DFT results

HSE06+D3 run on Cd2NF in I41/amd finished: computed E_gap = 0.0 eV; vs observed: Cd2NF (alloy, Fm-3m): optical gap = 2.48 eV (298 K, UV-vis diffuse reflectance)
DFT (r2SCAN) run on orthorhombic AcNO2Zr in Pna21 finished: formation energy ΔE_cp relative to the most competing phases = -28 meV/atom
a learned potential, on a structure that the potential relaxed and DFT didn't run on TaWCo2SiB in Pmc21 finished: MLIP-relaxed volume (no DFT relaxation) = 11.60 Å³ per atom, MLIP formation energy (MLIP-relaxed structure, no DFT relaxation) = -0.454 eV atom⁻¹, MLIP energy above competing phases (MLIP-relaxed structure, no DFT relaxation) = 89 meV/atom
r2SCAN+rVV10 run on triclinic GdHg30LiS24Se8 in P1 (remark: the magnetic order is undecided) finished: maximum local magnetic moment = 6.96 Bohr magnetons, saturation magnetisation μ_0M_s = 0.05 T, ferromagnetic stabilization energy relative to the lowest competing magnetic order = 0.0 meV per magnetic atom
DFT (r2SCAN) run on trigonal AlSSi2 in P-3m1 finished: formation enthalpy = -0.5 eV atom⁻¹
r2SCAN+rVV10 run on monoclinic BiO7Sr4 in P21 finished: formation enthalpy = -2.4 eV atom⁻¹
DFT (r2SCAN) run on monoclinic Ge5S4Se in C2/m finished: formation enthalpy = -0.1 eV atom⁻¹
DFT (r2SCAN) run on orthorhombic Cu6I13O4Rb3Y4 in Pmma finished: volume = 31 Å³ per atom
r2SCAN+rVV10 run on tetragonal GaLaSi in I41md finished: volume = 22 Å³ per atom
DFT (r2SCAN) run on tetragonal Al4Au3CoOs2 in P4/nmm finished: formation enthalpy = -0.4 eV atom⁻¹
r2SCAN+rVV10 run on monoclinic CsS5Sc3 in C2/m, (100) facet finished: specific surface energy = 0.6 J m⁻²
DFT (r2SCAN) run on Tl2WO6 in P321, (20-21) surface finished: specific surface energy = 0.8 J m⁻²
DFT (r2SCAN) run on tetragonal dysprosium oxyfluoride (DyOF) in P4/nmm finished: K_0 = 143 GPa
DFT (r2SCAN) run on monoclinic NbO7PTi in P21 finished: net magnetization = 0.0 Bohr magnetons per atom
RPBE run on rhombohedral As2Mo6NdS6 in R-3, (11-20) facet finished: CO adsorption energy (RPBE) = -1.15 eV
DFT (r2SCAN) run on double perovskite CaIrO6Sr2 finished: formation enthalpy = -2.4 eV atom⁻¹
r2SCAN+rVV10 run on hexagonal cesium cadmium chloride in P63/mmc finished: volume = 29 Å³ per atom; vs observed: volume = 29.21 Å³/atom (diffraction)
hybrid DFT (HSE06) run on monoclinic GeSeTe in Cc finished: computed E_gap = 1.5 eV
DFT (r2SCAN) run on brown phase BaCuNd2O5, (201) facet finished: specific surface energy = 1.2 J m⁻²
DFT (r2SCAN) run on tetragonal Be5CN2 in I-4m2 finished: G = 168 GPa, Young's modulus = 394 GPa
r2SCAN+rVV10 run on HfSiO4 in I41/amd finished: ⟨γ⟩_Wulff = 1.65 J m⁻², fraction of the Wulff shape covered by the predominant {hkl} family = 50 %, flatness of the Wulff polyhedron = 1, elongation of the equilibrium morphology = 1.38, Wadell sphericity of the Wulff polyhedron = 0.90, E_form (5 nm NP) = -3.363 eV atom⁻¹
r2SCAN+rVV10 run on trigonal As3In5Te2 in P3m1 finished: net magnetization = 0.0 Bohr magnetons per atom
hybrid DFT (HSE06) run on orthorhombic CdCsDyS3 in Cmcm (remark: 4f levels left out) finished: computed smallest direct band-gap energy E_g,dir = 3.81 eV, computed E_gap with SO coupling = 3.68 eV
DFT (r2SCAN) run on rhombohedral Nb2Ru2Ti3 in R-3m, (11-20) facet finished: work function φ = 4.5 eV
DFT (r2SCAN) run on Ti4InC3 in P63/mmc finished: K_0 = 176 GPa
r2SCAN+rVV10 run on orthorhombic Co2GeSe in Pmn21, (011) facet finished: specific surface energy = 1.2 J m⁻²
DFT (r2SCAN) run on monoclinic As4C5Nb2Ta6 in P2/m finished: net magnetization = 0.0 Bohr magnetons per atom
DFT (r2SCAN) run on cubic B6Mn23 in Fm-3m (remark: the magnetic order is undecided) finished: maximum local magnetic moment = 3.58 Bohr magnetons, saturation magnetisation μ_0M_s = 0.24 T, spin polarization ratio at the Fermi energy (absolute value) = 35 %
DFT (r2SCAN) run on Li3SiS in R-3m, neutral S vacancy, S-rich finished: defect formation energy = 5.1 eV
DFT-PBEsol run on orthorhombic As2SeTh3 in Immm finished: K_0 = 110 GPa
DFT (r2SCAN) run on monoclinic AlBeCuMgS4 in Pc finished: net magnetization = 0.0 Bohr magnetons per atom
derived from HSE06, and from a hydrogen-like model (on r2SCAN's band mass), and from the study of a defect (r2SCAN, against HSE06's band edges) run on Ba4Zn4Ge19 in R3, P on Ge's site finished: E_form of ionized P at the CBM = -0.34 eV